| formula | space group | case | observed | theory | remark | result |
|---|---|---|---|---|---|---|
| Fe$_3$SSe$_2$ | P$\bar{6}$m2, hexagonal | -0.8% uniaxial strain along [1-100] | - | PBE | - | computed E$_g$ 0.00 eV |
| MgPb$_2$S$_2$Se | P3m1, trigonal | - | - | PBEsol | - | hole effective mass m$_h$* harmonically averaged over directions 0.186 mₑ |
| SnSeTe | - | sheet | - | PBEsol | doubtful | work function Φ 5.33 eV |
| cubic BaZrO3 | Pm-3m | -2% biaxial strain in the (111) plane | - | PBE | - | strain-induced change in total energy 11.56 meV per atom; average in-plane stress (tensile positive) -6.022 GPa |
| CaAgGe | P-62m | +1% biaxial strain in the (0001) plane | - | vdW-DF-C09 | - | density of states within about 0.2 eV of the Fermi energy 0.562 states/eV per atom; strain-induced change in total energy 1.835 meV per atom; average in-plane stress (tensile positive) 1.096 GPa |
| BGa$_3$In$_4$N$_8$ | Pm, monoclinic | - | - | PBE | - | unit cell dimension a 5.820 Å; b 3.338 Å; unit-cell parameter c 10.73 Å; ρ$_{calc}$ 6.307 g/cm3; mean nearest-neighbour distance 1.917 Å; β angle of the conventional unit cell 91.36 deg |
| Ga2BP3 | Imm2 | - | - | PET-MAD-S 1.6 (machine-learned potential) | - | volume 17.0 Å^3/atom |
| N$_4$Nb$_3$Ta | C2, monoclinic | - | - | HSE06 | - | computed E$_g$ 0.91 eV |
| ZrTiSeS3O2 | - | sheet, +1% biaxial strain in its plane | - | PET-OMat-S (machine-learned potential) | - | strain-induced change in total energy 1.441 meV per atom; mean in-plane 2D stress (positive = tensile) 1.059 N/m |
| AsK$_6$P | P$\bar{6}$m2, hexagonal | - | - | LDA | doubtful: it includes the strain energy of another functional's geometry | ΔE$_f$ -0.31 eV/atom |
| CdSe$_2$Ta | P$\bar{6}$m2, hexagonal | - | - | PBE | - | density of states within about 0.2 eV of the Fermi energy 0.607 states/eV per atom; Fermi-surface average of v$_F$ 4.101 10⁵ m/s; G$_H$ 18.70 GPa; Hill-averaged Young's modulus 48.16 GPa; elastic constant C$_{11}$ 107.0 GPa; elastic constant C$_{12}$ 24.41 GPa |
| SiGe | R-3m | -0.75% biaxial strain in the (0001) plane | Si0.5Ge0.5 (alloy, amorphous): optical gap = 1.43 eV (film, hydrogenated a-Si,Ge:H, about 50 at.% Ge, magnetron sputtered, Tauc plot) | HSE06 | - | computed E$_g$ 0.93 eV |
| MoO$_6$Re | P4mm, tetragonal | on the lattice of WMoO6 | - | PBEsol | - | density of states within about 0.2 eV of the Fermi energy 0.196 states/eV per atom |
| BaCl$_2$F$_2$Pb | R$\bar{3}$m, rhombohedral | - | - | PET-MAD-S 1.6 (machine-learned potential) | - | minimum optical phonon frequency ω$_{min}$ at the Γ point (imaginary modes negative) -106.8 cm-1 |
| C$_4$Si$_3$Ti | P3m1, trigonal | at 4.5 GPa | - | PBE | - | computed E$_g$ 0.86 eV |
| GeNi$_4$Si$_3$ | R3, rhombohedral | -3.6% biaxial strain in the (0001) plane | - | LDA | - | volume 10.9 Å^3/atom |
| AlAs$_2$Ga | P3m1, trigonal | P3m1 order with 17% unlike pairs | - | PW91 | doubtful: it includes the strain energy of another functional's geometry | energy per atom referenced to the P3m1-ordered phase with 33% unlike pairs -0.890 meV per atom |
| zinc-blende gallium arsenide | - | - | band gap = 1.43 eV (bulk) | PBEsol0 | - | computed E$_g$ 1.35 eV |
| GeS$_8$Sb$_2$Sc$_2$Sn | C222, orthorhombic | +3% biaxial strain in the (001) plane | - | PBEsol | - | computed E$_g$ 0.19 eV |
| Cu$_4$Ni | R$\bar{3}$m, rhombohedral | - | - | MACE-MPA-0 (machine-learned potential) | - | G$_H$ 55.01 GPa; Hill-averaged Young's modulus 146.2 GPa; elastic constant C$_{11}$ 243.6 GPa; elastic constant C$_{12}$ 105.0 GPa; elastic constant C$_{13}$ 81.40 GPa; elastic constant C$_{33}$ 259.7 GPa |
| Hf$_2$P | P$\bar{6}$2m, hexagonal | - | - | SevenNet-0 (machine-learned potential) | - | ΔE$_f$ -0.96 eV/atom |
| orthorhombic silicon disulfide | - | - | highest zone-centre phonon = 630 cm⁻¹ (bulk chain structure of edge-sharing tetrahedra, Raman) | PBE+D3(BJ) | without LO-TO splitting | top zone-centre optical mode 612 cm-1 |
| AlAs$_3$B$_5$N$_3$ | Cm, monoclinic | - | - | PET-OMAD-S (machine-learned potential) | without LO-TO splitting | top zone-centre optical mode 905 cm-1 |
| CdZnS2 | P3m1 | on the lattice of CdZnSe2 | - | PET-OMAD-S (machine-learned potential) | - | bulk modulus K 34 GPa |
| Cr$_2$NbO$_8$Ta | Amm2, orthorhombic | - | - | r²SCAN | - | maximum atom-resolved spin moment 2.870 Bohr magnetons |
| FeRuSe$_2$Te$_2$ | P2/m, monoclinic | - | - | PBE | doubtful | minimum optical phonon frequency ω$_{min}$ at the Γ point (imaginary modes negative) 107.4 cm-1 |
| LiCl | P63mc | - | LiCl (Fm-3m): static permittivity = 11.95 | PBE | - | ε$_s$ 4.8 |
| FeCoPtNi | Pmmm | -1% biaxial strain in the (001) plane | - | EAM (force field) | - | strain-induced change in total energy 0.979 meV per atom; average in-plane stress (tensile positive) -1.390 GPa |
| Al$_2$AsP | R3m, rhombohedral | - | - | PBEsol | - | electron band mass 0.31 mₑ |
| As$_4$In$_5$P | I$\bar{4}$, tetragonal | +1% biaxial strain in the (001) plane | - | PBEsol | - | volume 27.8 Å^3/atom |
| silica | P6$_2$22, hexagonal | +1% uniaxial strain along [0001], other dimensions held | unstrained SiO2 (P42/mnm): optical gap = 8.75 eV (single crystal, 290 K, optical absorption threshold) | GLLB-SC | - | computed E$_g$ (direct) 9.652 eV |
| AgSTeY | Pmm2, orthorhombic | +2% biaxial strain in the (001) plane | - | GW (G0W0@PBEsol) | - | computed E$_g$ 0.84 eV |